SevenNet-l3i5+D3(BJ) (machine-learned potential) predicts that rhombohedral ScCdInO4 (R3m) has a mean atomic volume of 14.0 A^3/atom.
PET-OMat-S (machine-learned potential) gives tetragonal vanadyl molybdate (P4/n) (+2.4% shear strain between [001] and [110]) a strain energy of 0.318 meV atom⁻¹ and a shear stress σ_s of 0.316 GPa.
PBEsol predicts that rhombohedral Y2Ni2BiSb (R3m) has a heat of formation of -0.84 eV atom⁻¹.
revPBE predicts that hexagonal HfGa (P-6m2) has an electronic DOS in a window of about ±0.2 eV centered on the Fermi energy of 1.076 states/eV per atom and an avg. Fermi velocity v_F of 3.802 10⁵ m/s.
PBEsol predicts that orthorhombic MoW2S9 (Cmmm) has an incompressibility of 76 GPa.
PET-OMat-S (machine-learned potential) gives TiTa8AlC6 (P-6m2) (-3% uniaxial strain along [11-20], other dimensions held) a strain energy of 15.94 meV atom⁻¹ and a uniaxial stress (tension positive) of -13.57 GPa.
HSE06@PBE predicts that rhombohedral Na2NbNO6 (R32) has a calculated electronic band gap of 3.69 eV.
PBEsol predicts that cubic LiAuGa2 (Fm-3m) has a mean atomic volume of 15.7 A^3/atom.
HSE06@PBE gives InAlSb2 (P3m1) a calculated minimum vertical band gap of 1.105 eV.
LDA gives monoclinic Na2H2OSe (Pm) (at 4 GPa) an electron band mass of 0.32 m_e.
revTPSS predicts that MgSiP2 (R-3m) (remark: doubtful: it includes the strain energy of another functional's geometry) has a ΔE (vs. Pna21 phase) of 170.5 meV atom⁻¹.
PBE predicts that CrWCN (R3m) has a heat of formation of -0.08 eV atom⁻¹.
PBE0@PBE gives hexagonal AlBNP (P-6m2) (+2% uniaxial strain along [11-20]) a calculated minimum vertical band gap of 1.387 eV.
MACE-MPA-0+D3(BJ) (machine-learned potential) predicts that trigonal elemental selenium (P3121) (+2.4% shear strain between [0001] and [11-20]) (remark: doubtful: it relaxed to a cell whose proportions differ from the given one's by over 8%) has a wavenumber of the lowest-lying optical phonon at the Brillouin zone centre (negative if imaginary) of 83.35 cm-1.
r2SCAN+rVV10 gives B2 ruthenium monoaluminide (-2% biaxial strain in the (001) plane) an electronic DOS in a window of about ±0.2 eV centered on the Fermi energy of 0.725 states/eV per atom and an avg. Fermi velocity v_F of 5.952 10⁵ m/s.
PBE predicts that trigonal HfMoN2 (P-3m1) (remark: doubtful) has an avg. Fermi velocity v_F of 3.458 10⁵ m/s.
PET-OMat-S (machine-learned potential) predicts that Ge2Bi2Te5 (Cm) (+1.6% biaxial strain in the (001) plane) has a mean atomic volume of 35.0 A^3/atom.
PBE gives zeta phase FeZn13 an electronic DOS in a window of about ±0.4 eV centered on the Fermi energy of 0.295 states/eV per atom.
r2SCAN gives ferruccite (sodium borofluoride) (Cmcm) a mean atomic volume of 11.6 A^3/atom. Experiment gives it a volume of 12.11 Å³/atom (diffraction).
r2SCAN gives an isolated sheet of GeBi2Te4 (+1% uniaxial strain along a shortest lattice vector) an average distance from each atom to its closest neighbor of 3.019 Å, a thickness between the outermost atoms of 11.29 Å, a minimum distance from Ge to its nearest neighbors of 2.833 Å, a distance from Ge to its farthest first-shell neighbor of 2.851 Å and an in-plane lateral strain of -0.245 %.
PBE predicts that an isolated sheet of ordered W0.5Mo0.5O3 (remark: doubtful) has an electron affinity of 7.49 eV.
vdW-DF predicts that an isolated sheet of Sc2Ge2S5 has an electron affinity of 5.00 eV.
PBE+D3(BJ) gives hexagonal zinc diselenide (P63/mmc) a mean atomic volume of 20.1 A^3/atom.
PET-MAD-S 1.6 (machine-learned potential) gives calcium dicarbide-II a heat of formation of -0.20 eV atom⁻¹. In the lab, CaC2 (I4/mmm) shows a formation enthalpy of -62.7 kJ/mol (298 K).
LDA gives orthorhombic In2BP2As (Imm2) (remark: doubtful: the gap is so narrow that the bands may be inverted) an electron band mass of 0.29 m_e.
SevenNet-l3i5 (machine-learned potential) gives K2NiF4-type La2CoO4 (remark: without LO-TO splitting) a highest optical phonon frequency at Γ of 577 cm-1.
SevenNet-l3i5 (machine-learned potential) predicts that La4N2Se3 (Pnnm) has a wavenumber of the lowest-lying optical phonon at the Brillouin zone centre (negative if imaginary) of 29.96 cm-1.
GW (G₀W₀@PBE) gives tetragonal ordered In0.5Ga0.5N (P-4m2) a calculated minimum vertical band gap of 0.899 eV. When In0.5Ga0.5N (alloy, wurtzite, P63mc) is measured, the band gap is 1.75 eV (film, 295 K, optical absorption).
rigid-ion Morse (force field) gives orthorhombic ordered Sn0.25Si0.75O2 (Cmmm) (+2.4% uniaxial strain along [100], other dimensions held) a strain energy of 7.262 meV atom⁻¹ and a uniaxial stress (tension positive) of 10.12 GPa.
r2SCAN gives monoclinic HfSSe (Cm) a calculated minimum vertical band gap of 0.463 eV.
PBE gives tetragonal ordered Sn0.25Si0.75 (P-4m2) (+1.5% uniaxial strain along [110]) a wavenumber of the lowest-lying optical phonon at the Brillouin zone centre (negative if imaginary) of 97.96 cm-1.
PBE predicts that cubic LaFeTe3 (Pm-3m) has a crystallographic density D_x of 6.697 g/cm³, an average distance from each atom to its closest neighbor of 2.833 Å, a lattice parameter along the a axis of 5.232 Å and a mean distance d_avg of the 2 nearest atoms from the Te site of 2.616 Å.